Experimentally, unstrained ZrSiO4 (body-centred tetragonal, I41/amd) has a band gap of 6.5 eV (approximate).
Q: What does r2SCAN give for zircon (ZrSiO₄) (biaxially strained by +1.5% in the (100) plane, cell otherwise fixed)?
A: The theoretical E_gap is 5.05 eV.

Q: What does BLYP give for Mn₃Co₃S₈ [R3̄m, No. 166] ((0001) biaxial strain, ε = +1.2%)?
A: The theoretical E_gap is 0.00 eV.

Task: estimate the PBEsol result for ordered Ba₀.₅Sr₀.₅ZrO₃ [I4̄2m, No. 121].
Answer: theoretical E_gap 3.40 eV

Task: estimate the PBEsol result for B3P2As [I-4m2] (+1% uniaxial strain along [100], other dimensions held).
Answer: theoretical E_gap 0.89 eV

Task: estimate the r2SCAN+rVV10 result for ZrMo₃N₄ [P3̄m1, No. 164] (P3m1-ordered, unlike-pair fraction 12%).
Answer: theoretical E_gap 0.00 eV

Q: What does HSE06@PBE give for ordered Hf₀.₇₅Zr₀.₂₅O₂ [Amm2, No. 38] (sheared by +1.12% between the [010] and [100] axes)?
A: The theoretical E_gap is 6.37 eV.

Task: estimate the PBEsol result for ordered Sc₀.₅Ga₀.₅N [R3̄m, No. 166].
Answer: theoretical E_gap 1.39 eV

Q: What does HSE06 give for LiBiTi₂O₆ [R3, No. 146] ((0001) biaxial strain, ε = +1%)?
A: The theoretical E_gap is 4.06 eV.

Experimentally, AgCuS (room-temperature orthorhombic (beta), Cmc21) has a band gap of 0.9 eV (optical diffuse reflectance).
Task: estimate the WC result for silver copper sulfide [Pnma, No. 62].
Answer: theoretical E_gap 0.60 eV

When SnO2 (P42/mnm) is measured, the band gap is 3.6 eV (bulk).
Task: estimate the PBE0 result for tin dioxide [P4₂/nmc, No. 137].
Answer: theoretical E_gap 3.16 eV

Q: What does PBE give for Ge3N4 [Fd-3m] (on the lattice of Si3N4)?
A: The theoretical E_gap is 2.83 eV.

Q: What does HSE06@PBE give for α-sodium azide (external pressure of 4.5 GPa)?
A: The theoretical E_gap is 5.64 eV.